{"formula": "Ag₂ZnF₄", "sg": "I4/mmm, No. 139", "xc": "GLLB-SC", "calculated energy gap [eV]": 3.20}
{"formula": "BaCuTe₂", "sg": "P4/nmm, No. 129", "case": "-0.5% isotropic strain within the (001) plane", "xc": "v2-sregTM", "calculated energy gap [eV]": 0.00}
{"formula": "FeRuIr4", "sg": "P2/m", "xc": "DFT-LDA", "calculated energy gap [eV]": 0.00}
{"formula": "Nb₂MoO₈", "sg": "Cmm2, No. 35", "case": "+2% isotropic strain within the (001) plane", "xc": "HSE06 hybrid DFT", "calculated energy gap [eV]": 2.49}
{"formula": "Ga₂SeTe₂", "sg": "Imm2, No. 44", "case": "uniaxial strain ∥ [100]: +2.25%", "xc": "M06", "calculated energy gap [eV]": 2.43, "measured": "unstrained Ga2SeTe2 (defect zincblende, vacancies without long-range order, F-43m): band gap 1.27 eV (optical transmission and reflectance)"}
{"formula": "W₄IrPt₃", "sg": "Fmm2, No. 42", "xc": "DFT (PBEsol)", "calculated energy gap [eV]": 0.00}
{"formula": "ordered PbS₀.₂₅Te₀.₇₅", "sg": "R-3m, No. 166", "case": "-1.5% isotropic strain within the (0001) plane", "xc": "WC", "calculated energy gap [eV]": 0.34}
{"formula": "In2AlF6", "sg": "C2/m", "xc": "r2SCAN meta-GGA", "calculated energy gap [eV]": 0.00}
{"formula": "Pb3Be3S2Se4", "sg": "Cm", "case": "-0.75% uniaxial strain along [010]", "xc": "HSE06 hybrid DFT", "calculated energy gap [eV]": 1.60}
{"formula": "Pt₃AgAu", "sg": "Cm, No. 8", "case": "Cm ordered phase", "xc": "r2SCAN meta-GGA", "calculated energy gap [eV]": 0.00}
{"formula": "CuGaSeTe", "sg": "R3m, No. 160", "xc": "DFT-LDA", "calculated energy gap [eV]": 0.00, "measured": "CuGaSeTe (I-42d): band gap 1.5 eV (film, optical transmittance and reflectance)"}
{"formula": "cubic Ba2BiTaO6", "sg": "Fm-3m", "case": "at 5 GPa", "xc": "N12-SX", "calculated energy gap [eV]": 3.80, "measured": "Ba2BiTaO6 (R-3): band gap 3.2 eV (film, 40 nm, optical absorption)"}
{"formula": "Ti₂TaV₃C₄", "sg": "P-3m1, No. 164", "case": "16 GPa", "xc": "PBEsol+DMFT", "calculated energy gap [eV]": 0.00}
{"formula": "YSc₂Pd₃", "sg": "P4/mmm, No. 123", "case": "+1.6% isotropic strain within the (001) plane", "xc": "DFT (PBEsol)", "calculated energy gap [eV]": 0.00}
{"formula": "UCo5Si3", "sg": "P4/mmm", "case": "+2.25% biaxial strain in the (001) plane", "xc": "HISS", "calculated energy gap [eV]": 0.00}
{"formula": "TaPd", "sg": "P4/nmm, No. 129", "case": "biaxially strained by +3% in the (001) plane, cell otherwise fixed", "xc": "OFR2", "calculated energy gap [eV]": 0.00}
{"formula": "BiSb3SeTe5", "case": "sheet, +2% uniaxial strain in its plane, at right angles to a shortest lattice vector", "xc": "HSE06@PBE", "calculated energy gap [eV]": 1.00}
{"formula": "ZrMo2Se4Te2", "sg": "Cm", "case": "+3% biaxial strain in the (010) plane, other dimensions held", "xc": "rVV10", "calculated energy gap [eV]": 0.00}
{"formula": "CaSn₂S₃", "sg": "P-3m1, No. 164", "xc": "WC", "calculated energy gap [eV]": 0.43}
{"formula": "Ni₅SnP", "sg": "P4/mmm, No. 123", "xc": "HSE06 hybrid DFT", "calculated energy gap [eV]": 0.00}
{"formula": "PdS₂O₅", "sg": "C2/c, No. 15", "case": "biaxially strained by +2.4% in the (010) plane, cell otherwise fixed", "xc": "r²SCANh", "calculated energy gap [eV]": 2.05}
{"formula": "LuNbO₄", "sg": "P2/c, No. 13", "case": "in the unit cell of BiNbO₄", "xc": "DFT (PBEsol)", "calculated energy gap [eV]": 3.42}
{"formula": "Ta₂Al₃", "sg": "Cmcm, No. 63", "case": "20 GPa", "xc": "DFT (PBEsol)", "calculated energy gap [eV]": 0.00}
{"formula": "Tl₂GeSe₃", "sg": "P-1, No. 2", "case": "-0.75% isotropic strain within the (001) plane", "xc": "HSE06 hybrid DFT", "calculated energy gap [eV]": 1.73, "measured": "unstrained Tl2GeSe3 (triclinic, P-1): band gap 1.7 eV"}
{"formula": "TiTaIrNi₅", "sg": "Pmm2, No. 25", "case": "biaxially strained by -1.5% in the (010) plane, cell otherwise fixed", "xc": "HSE12", "calculated energy gap [eV]": 0.00}
{"formula": "scheelite-type PbWO₄", "sg": "I4₁/a, No. 88", "case": "uniaxial strain ∥ [001]: -0.5%", "xc": "HSE06 hybrid DFT", "calculated energy gap [eV]": 4.51, "measured": "unstrained PbWO4 (scheelite, I41/a): band gap 3.9 eV"}
{"formula": "Cd₅Ir₆Al", "sg": "Immm, No. 71", "xc": "r2SCAN meta-GGA", "calculated energy gap [eV]": 0.00}
{"formula": "RbNaGeF6", "sg": "P312", "xc": "HSE06 hybrid DFT", "calculated energy gap [eV]": 8.42}
{"formula": "Nb₅W₂", "sg": "R-3m, No. 166", "xc": "HISS", "calculated energy gap [eV]": 0.00}
{"formula": "MgZn₄SSe₄", "sg": "I-4m2, No. 119", "xc": "HSE06 hybrid DFT", "calculated energy gap [eV]": 2.83}
{"formula": "MAX-phase Nb₂GaC", "case": "uniaxial [0001] strain of +1%, laterally clamped", "xc": "DFT (PBEsol)", "calculated energy gap [eV]": 0.00}
{"formula": "stannite Cu₂CdSnTe₄", "case": "uniaxial strain ∥ [100]: +3%", "xc": "r²SCAN0", "calculated energy gap [eV]": 1.35}